formula	space group	system	functional	incompressibility [GPa]	observed
CsAuS3	P21/m	-	r²SCAN+rVV10	17	-
UNi2P2	I4/mmm	-	r2SCAN meta-GGA	134	-
FeNiB2	I41md	-	r2SCAN meta-GGA	244	-
YNiSi	Pnma	-	r2SCAN meta-GGA	116	-
YAg2In	Fm-3m	-	GGA-PBE	76	-
KRhPtSb2	P4/nmm	-	r2SCAN meta-GGA	31	-
Mn2Co2N	P4/mmm	-	r2SCAN meta-GGA	173	-
EuB2C2	I4/mcm	-	GGA-PBE	140	-
V2NiB2	Immm	-	r2SCAN meta-GGA	279	-
La2AgInSe3S2	Cmc21	-	r²SCAN+rVV10	74	-
ordered K0.5Na2.5Bi	R-3m	-	r²SCAN+rVV10	21	-
YMgB6	Cmmm	-	r2SCAN meta-GGA	147	-
A15 Ti3Ir	Pm-3n	spin-restricted	r2SCAN meta-GGA	177	-
gamma-triphosphorus pentanitride	Imm2	-	r2SCAN meta-GGA	146	bulk modulus = 116 GPa (powder, synchrotron XRD in a diamond anvil cell to 32.6 GPa)
Sc2Co3Si	P63/mmc	-	r2SCAN meta-GGA	137	-
LiScSi	P-62m	-	GGA-PBE	69	-